First-principles data

DFT-r2SCAN run on hexagonal WSi2, -1.5% biaxial strain parallel to (0001) finished: cell volume per atom = 13.0 A^3/atom; vs lab value: unstrained WSi2 (I4/mmm): volume = 13.48 Å³/atom (diffraction)
PBE+D3(BJ) run on ZnSe2 [P-3m1, trigonal] finished: cell volume per atom = 19.5 A^3/atom
DFT-r2SCAN run on ordered WS0.5Se1.5 [P3m1, trigonal], under uniaxial strain of -1.5% in the [1-100] direction (remark: doubtful) finished: m_e* = 0.45 m_e
DFT-PBE run on GaAl4PAs4 [R3m, rhombohedral], +2% biaxial strain in (0001), no Poisson relaxation finished: E_strain = 9.479 meV per atom, avg. in-plane stress (+ = tension) = 3.158 GPa
DFT-r2SCAN run on tetragonal Ruddlesden-Popper Sr3Hf2O7 finished: unit-cell edge length a = 4.108 Å, c-axis length = 20.90 Å, ρ = 6.891 g/cm3, mean nearest-neighbour (NN) spacing = 2.187 Å, minimum first-shell coordination distance d_min of Hf = 2.054 Å, first-shell Hf bond distance (max.) = 2.082 Å
DFT-PBEsol run on BaSi [Cmcm, orthorhombic], at p = 0.5 GPa (remark: without LO-TO splitting) finished: maximum zone-center phonon frequency (no LO-TO splitting) = 350 cm⁻¹
DFT-r2SCAN run on ordered Sc0.75In0.25N [C2/m, monoclinic], +2.25% biaxial strain parallel to (001) finished: m_e* = 0.53 m_e
DFT-PBEsol run on BAs, free-standing 2D crystal finished: electron affinity = 4.22 eV
rVV10 run on Mn2AsBr [P3m1], on the lattice of Mn2PBr finished: mean nearest-neighbour (NN) spacing = 2.480 Å, average distance from the As site to its 4 nearest neighbors = 2.452 Å
Stillinger-Weber (force field) run on Hg2SeTe [P-4m2] finished: cell volume per atom = 30.9 A^3/atom
PBE+D3(BJ) run on β-GaSe, +0.8% biaxial strain parallel to (0001) finished: calculated energy gap = 0.66 eV; vs lab value: unstrained GaSe (P63/mmc): band gap = 2.0 eV
DFT-PBE run on Li7Au2N3 [R-3m, rhombohedral] finished: minimum optical phonon frequency ω_min at the Γ point (imaginary modes negative) = -174.0 cm⁻¹
DFT-PBEsol run on CaLuScTe2Se2 [P2/m] finished: ΔH_f = -1.58 eV/atom
DFT-PBEsol run on InN (remark: doubtful) finished: c44 = 47.11 GPa, ν (Hill average) = 0.326, estimated Vickers hardness (empirical correlation) = 8.048 GPa, longitudinal wave velocity of the polycrystalline aggregate = 5.465 km s⁻¹, polycrystalline transverse sound velocity = 2.779 km s⁻¹, elastic Debye temperature θ_D = 371.9 K; vs lab value: nanoindentation hardness = 8.8 GPa (295 K, nanoindentation on the basal faces), Debye temperature = 660 K (298 K); InN (P63mc): C44 = 55 GPa (film, grazing-incidence inelastic x-ray scattering)
DFT-PBE run on MnPtIn [P63/mmc, hexagonal] finished: total magnetic moment per atom = 1.32 μB/atom
DFT-PBE run on W2MoO9 [Cmmm, orthorhombic] finished: cell volume per atom = 15.3 A^3/atom
DFT-PBEsol run on GaAs finished: cell volume per atom = 22.7 A^3/atom; vs lab value: volume = 22.59 Å³/atom (diffraction)
HSE06@PBE run on Cd6HgSeTe6 [Cm, monoclinic] finished: calculated energy gap = 1.02 eV
RPBE run on GaGe2SbS5, free-standing 2D crystal, constrained to the ScGe2SbS5 lattice (remark: doubtful) finished: electron affinity = 4.83 eV
DFT-r2SCAN run on LaZrAl8 [C2/m] finished: cell volume per atom = 19.6 A^3/atom
r²SCAN+D3(BJ) run on In2Ga2SSe3 [P3m1, trigonal], -2% biaxial strain parallel to (0001) finished: m_e* = 0.17 m_e
DFT-r2SCAN run on La2ScAlO6 [P4/mmm, tetragonal], at p = 1.5 GPa finished: directionally averaged hole effective mass (harmonic mean) = 0.754 m_e
PET-OMAD-S (machine-learned potential) run on TaMoN2 [P3m1] finished: ΔH_f = -0.92 eV/atom
DFT-PBEsol run on MgZnSSe [P3m1, trigonal] finished: minimum optical phonon frequency ω_min at the Γ point (imaginary modes negative) = 58.80 cm⁻¹
vdW-DF-cx run on Mn2SbCl [P4mm, tetragonal] finished: total magnetic moment per atom = 0.00 μB/atom
SevenNet-0+D3(BJ) (machine-learned potential) run on GaAlS3 [Cm, monoclinic] finished: G_VRH = 30.53 GPa, E_Hill = 80.76 GPa, ν (Hill average) = 0.323, longitudinal wave velocity of the polycrystalline aggregate = 5.844 km s⁻¹, polycrystalline transverse sound velocity = 2.991 km s⁻¹, elastic Debye temperature θ_D = 375.4 K
DFT-PBE run on CrPS4, free-standing 2D crystal, biaxially strained in plane by -1% finished: electron affinity = 4.96 eV
DFT-PBE run on HfZr2O6 [I4/mmm, tetragonal], at p = 12 GPa finished: calculated energy gap = 3.53 eV
DFT-PBEsol run on Pb6S5Se [P2/m] (remark: doubtful: the gap is so narrow that the bands may be inverted) finished: m_e* = 0.13 m_e
SevenNet-l3i5 (machine-learned potential) run on CuZnSSe [P3m1, trigonal], +1% biaxial strain parallel to (10-10) finished: E_strain = 1.072 meV per atom, avg. in-plane stress (+ = tension) = 0.856 GPa
DFT (LDA) run on NiSiN2 [P3m1, trigonal] finished: DOS within ~0.4 eV of E_F = 0.528 states/eV per atom
DFT-r2SCAN run on TaGe [P63/mmc, hexagonal] finished: G_VRH = 21.76 GPa, E_Hill = 61.68 GPa